PBEsol+DMFT gives tetragonal FeIrLa2Pd2Sb4 (space group P4mm) (1 + 1 superlattice) a calculated band-gap energy of 0.00 eV.
PBEsol+DMFT gives a 2D slab of HNbS2 (two layers, parallel, S over S) a calculated band-gap energy of 2.20 eV.
MS1 predicts that tetragonal CdPbZr6 (space group P4/mmm) (1 + 1 superlattice) has a calculated band-gap energy of 0.00 eV.
DFT-PBEsol predicts that orthorhombic Ag2BaGeZn (space group Imm2) has a calculated band-gap energy of 0.00 eV.
DFT-r2SCAN predicts that Ti4ZnRh (space group P4/nmm) (2 + 2 superlattice) has a calculated band-gap energy of 0.00 eV.
When AgGaSe2 (I-42d) is measured, the band gap is 1.8 eV (powder, optical band gap). optPBE-vdW gives tetragonal AgGaSe2 (silver gallium diselenide) (space group P-4m2) a calculated band-gap energy of 0.00 eV.
DFT-r2SCAN predicts that monoclinic AlCoNiSi2 (space group P2/m) (1 + 1 superlattice) has a calculated band-gap energy of 0.00 eV.
OFR2 predicts that Hf4ZrTiN2 (space group Cmmm) (1 + 1 superlattice) has a calculated band-gap energy of 0.00 eV.
HSE12 predicts that tetragonal MgSe2Zn (space group P-421m) (2 + 2 superlattice) has a calculated band-gap energy of 3.39 eV.
DFT-HSE06 gives YSiGe (space group I-4m2) (1 + 1 superlattice) a calculated band-gap energy of 0.00 eV.
DFT-r2SCAN gives tetragonal Au2TaWZr4 (space group P4/mmm) (1 + 1 superlattice) a calculated band-gap energy of 0.00 eV.
LAK gives hexagonal CuO2Tl (space group P63/mmc) a calculated band-gap energy of 0.00 eV.
rev-vdW-DF2 gives a 2D slab of PbSe2Zn (two layers, parallel, Se over a hollow) a calculated band-gap energy of 0.00 eV.
DFT-HSE06 predicts that Rh2AlGa (space group Fm-3m) (1 + 1 superlattice) has a calculated band-gap energy of 0.00 eV.
HSE12s gives monoclinic BiCd2In2SbSe2 (space group Pm) (2 + 2 superlattice) a calculated band-gap energy of 0.00 eV.
DFT-r2SCAN predicts that Ag2Pt (space group P-3m1) has a calculated band-gap energy of 0.00 eV.
rSCAN predicts that tetragonal Au2NiZn (space group P4/mmm) has a calculated band-gap energy of 0.00 eV.
MS0 gives orthorhombic AlSn2Y2 (space group Immm) a calculated band-gap energy of 0.00 eV.
DFT-r2SCAN gives trigonal Bi2Cd2KNa (space group P-3m1) a calculated band-gap energy of 0.00 eV.
DFT-PBEsol gives trigonal BiSnTl (space group P3m1) a calculated band-gap energy of 0.00 eV.
DFT (LDA) predicts that cubic Pt4SnU (space group F-43m) has a calculated band-gap energy of 0.00 eV.
MS-B86bl gives CdHgS2 (space group P4/nmm) (2 + 2 superlattice) a calculated band-gap energy of 0.00 eV.
M08-SO gives tetragonal BaBiCdH (space group P4/nmm) a calculated band-gap energy of 2.24 eV.
SCAN+rVV10 predicts that trigonal C2GaInV4 (space group P-3m1) (2 + 2 superlattice) has a calculated band-gap energy of 0.00 eV.